DFT results

| Crystal | Space group | Case | Functional | Remark | Result | measured |
|---|---|---|---|---|---|---|
| RaBi<sub>2</sub>O<sub>6</sub> | P-31m | cell parameters taken from RaSb<sub>2</sub>O<sub>6</sub> | GGA-PBEsol | - | calculated minimum direct band gap 2.011 eV | - |
| CSe<sub>2</sub> | P4<sub>2</sub>/mnm | - | DD-RSH-CAM | - | calculated minimum direct band gap 4.545 eV | - |
| Sn7SSe5Te | R3m | - | GGA-PBEsol | doubtful: the cells may differ in a second way, such as a distortion that only some of them made, so their differences needn't come from the stated change | calculated minimum direct band gap 0.266 eV | - |
| Cd<sub>3</sub>MgZn<sub>2</sub>Se<sub>5</sub>Te | Cm | sheared by +2.25% between the [100] and [010] axes | HSE | - | calculated minimum direct band gap 1.852 eV; ΔE vs. the undeformed cell 0.619 meV atom⁻¹; shearing stress (τ) 0.322 GPa | - |
| Sc<sub>2</sub>Se<sub>3</sub> | Fddd | (001) plane strained biaxially by -1% | HSE | - | calculated minimum direct band gap 1.400 eV; ΔE vs. the undeformed cell 1.354 meV atom⁻¹; average in-plane normal stress (+ tensile, − compressive) -1.156 GPa | unstrained Sc2Se3 (Fddd): band gap 2.13 eV |
| CaInCl<sub>3</sub> | R3m | - | r²SCAN | - | calculated minimum direct band gap 4.203 eV | - |
| C<sub>18</sub>H<sub>10</sub>Cl<sub>2</sub>O<sub>2</sub>S<sub>2</sub> | P-1 | P = 8 GPa | optB86b-vdW | - | calculated minimum direct band gap 1.040 eV | C18H10Cl2O2S2 (P-1) at ambient pressure: optical gap 2.08 eV (295 K, optical spectroscopy) |
| Cd<sub>2</sub>Zn<sub>4</sub>STe<sub>2</sub>Se<sub>3</sub> | Cm | (001) plane strained biaxially by -3% | HSE | - | calculated minimum direct band gap 1.770 eV; average in-plane normal stress (+ tensile, − compressive) -3.402 GPa | - |
| Tl<sub>2</sub>SeCl<sub>4</sub>Br<sub>2</sub> | I4/mmm | (001) plane strained biaxially by -3% | DSH | - | calculated minimum direct band gap 3.832 eV | - |
| Bi<sub>2</sub>InS<sub>4</sub>I | C2/m | (001) in-plane biaxial strain of +3%, no out-of-plane cell relaxation | TASK | - | calculated minimum direct band gap 1.919 eV | - |
| ordered Ba<sub>0.5</sub>Sr<sub>0.5</sub>SnBr<sub>6</sub> | R-3m | - | HSE | - | calculated minimum direct band gap 2.370 eV | - |
| ordered Sr<sub>0.5</sub>Ca<sub>0.5</sub>WO<sub>4</sub> | I-4 | - | GAM | - | calculated minimum direct band gap 4.326 eV | - |
| K<sub>2</sub>GeCl<sub>6</sub> | I4/m | - | HSE | - | calculated minimum direct band gap 3.379 eV | - |
| C<sub>8</sub>H<sub>8</sub>N<sub>2</sub>O<sub>2</sub> | C2/c | P = 1.5 GPa | r2SCAN+D4 | - | calculated minimum direct band gap 2.771 eV | - |
| Cd4BeSTe4 | R3m | - | HISS | - | calculated minimum direct band gap 1.663 eV | - |
| Cl | C2/m | - | QSGW | - | calculated minimum direct band gap 6.215 eV | - |
| ordered HfSnS<sub>2.5</sub>Se<sub>1.5</sub> | P3m1 | - | PBE0-1/3 | - | calculated minimum direct band gap 3.402 eV | - |
| SbSe<sub>2</sub> | C2/m | (001) plane strained biaxially by +2% | r2SCAN+rVV10 | - | calculated minimum direct band gap 0.918 eV | - |
| Rb<sub>2</sub>MgF<sub>2</sub>I<sub>2</sub> | I4/mmm | - | DD-r2SCANH | - | calculated minimum direct band gap 6.049 eV | - |
| C<sub>2</sub>H<sub>7</sub>ClN<sub>4</sub>O<sub>5</sub> | P2<sub>1</sub>/c | P = 2 GPa | HSE06+D3(BJ) | - | calculated minimum direct band gap 6.658 eV | - |
| Al<sub>2</sub>Te<sub>3</sub> | I4<sub>1</sub>md | +1.2% strain applied along the [110] axis | revPBE0 | - | calculated minimum direct band gap 3.315 eV | unstrained Al2Te3 (hexagonal, P63mc): band gap 2.3 eV |
| CS<sub>2</sub> | P4<sub>2</sub>/mnm | P = 2 GPa | DD-PBE0 | - | calculated minimum direct band gap 4.415 eV | - |
| SrTi<sub>3</sub>O<sub>7</sub> | P2<sub>1</sub>/m | +2% strain applied along the [100] axis | HSE | - | calculated minimum direct band gap 4.365 eV | - |
| C<sub>6</sub>H<sub>12</sub>N<sub>4</sub>O<sub>8</sub>Si | P-1 | - | HSE06+D3(BJ) | - | calculated minimum direct band gap 4.806 eV | - |
| C<sub>6</sub>H<sub>3</sub>Cl<sub>2</sub>NO<sub>2</sub> | P2<sub>1</sub>/m | P = 2 GPa | r2SCAN+D4 | - | calculated minimum direct band gap 2.360 eV | - |
| Al<sub>3</sub>B<sub>3</sub>N<sub>3</sub>SbP<sub>2</sub> | P31m | (0001) plane strained biaxially by +0.75% | DD-r2SCANH | - | calculated minimum direct band gap 1.434 eV; median photon energy of the optical transitions 6.547 eV | - |
| C<sub>2</sub>H<sub>2</sub>Cl<sub>4</sub> | P2<sub>1</sub>/c | - | EV93 | - | calculated minimum direct band gap 5.613 eV | - |
| CaS<sub>2</sub> | C2/c | - | B3PW91 | - | calculated minimum direct band gap 2.778 eV | - |
| C<sub>10</sub>H<sub>8</sub>Br<sub>2</sub>F<sub>2</sub>Sb<sub>2</sub>Pt | P-1 | - | LDA | - | calculated minimum direct band gap 0.287 eV | - |
| Na<sub>5</sub>H<sub>4</sub>F | R-3m | (0001) plane strained biaxially by +0.5% | vdW-DF | - | calculated minimum direct band gap 4.619 eV | - |
| Pb<sub>2</sub>ZrSnO<sub>6</sub> | Pmm2 | (001) plane strained biaxially by -1% | HSE | - | calculated minimum direct band gap 3.987 eV; hole effective mass (harmonic mean over directions) 0.836 m0; ΔE vs. the undeformed cell 2.633 meV atom⁻¹; average in-plane normal stress (+ tensile, − compressive) -2.990 GPa | - |
| B<sub>5</sub>AlN<sub>4</sub>P<sub>2</sub> | R3 | (0001) plane strained biaxially by +0.5% | GFN1-xTB (tight binding) | - | calculated minimum direct band gap 1.477 eV | - |